Simulation summary

monoclinic Pt8Zn4Si3Ge (#8)
functional: DFT-PBEsol
atomic volume: 15.6 A^3/atom

monoclinic Ca3Ni2Ga4 (#12)
functional: PET-OMat-S (machine-learned potential)
atomic volume: 20.7 A^3/atom

rhombohedral BiSbSeTe2 (#160)
functional: rev-vdW-DF2
atomic volume: 31.7 A^3/atom

RbSr2TaO5 (Immm)
functional: DFT (r2SCAN)
atomic volume: 16.1 A^3/atom

orthorhombic LaTeO (#64)
functional: DFT (r2SCAN)
atomic volume: 23.7 A^3/atom

tetragonal NiPt (#141)
functional: DFT (LDA)
atomic volume: 12.5 A^3/atom

Sr4PSbICl (P2/m)
functional: DFT-PBEsol
atomic volume: 34.3 A^3/atom

monoclinic PtSeO3 (#11)
functional: rev-vdW-DF2
atomic volume: 14.8 A^3/atom

orthorhombic NaGe6 (#63)
functional: MACE-MPA-0 (machine-learned potential)
atomic volume: 22.6 A^3/atom

monoclinic Rb6Na2Au4BiSb3 (#8)
functional: hybrid DFT (HSE06)
atomic volume: 36.0 A^3/atom

tetragonal YbMn2Ge2 (#139)
functional: DFT-PBEsol
atomic volume: 16.1 A^3/atom
lab value: volume = 17.89 Å³/atom (diffraction)

full-Heusler HfNi2Sn (Fm-3m)
functional: hybrid DFT (HSE06)
atomic volume: 15.1 A^3/atom
lab value: volume = 15.19 Å³/atom (diffraction)

Mn2As2Se5S3 (P1)
functional: rev-vdW-DF2
atomic volume: 20.8 A^3/atom

orthorhombic GaAl2P3 (#20)
functional: DFT-PBEsol
atomic volume: 20.4 A^3/atom

monoclinic NbSn2PtS8 (#10)
functional: vdW-DF2
atomic volume: 24.2 A^3/atom

In4NP3 (P3m1)
functional: r²SCAN+D3(BJ)
atomic volume: 22.8 A^3/atom

tetragonal Ru2ZnO6 (#136)
functional: DFT-PBEsol
atomic volume: 10.4 A^3/atom

TiV3C2P2 (P3m1)
functional: DFT (r2SCAN)
atomic volume: 11.4 A^3/atom

Sn3SiC2 (P1)
functional: MACE-MPA-0 (machine-learned potential)
atomic volume: 20.0 A^3/atom

monoclinic SnTeO5 (#15)
functional: DFT-PBEsol
atomic volume: 15.6 A^3/atom

hexagonal GdPdCd (#189)
functional: hybrid DFT (HSE06)
atomic volume: 22.3 A^3/atom
lab value: volume = 21.67 Å³/atom (diffraction)

ullmannite-type IrBiSe
functional: hybrid DFT (HSE06)
atomic volume: 20.9 A^3/atom

hexagonal Zr4AsN2S (#187)
functional: DFT-PBEsol
atomic volume: 15.0 A^3/atom

trigonal Rb2KAt3 (#164)
functional: DFT (r2SCAN)
atomic volume: 52.3 A^3/atom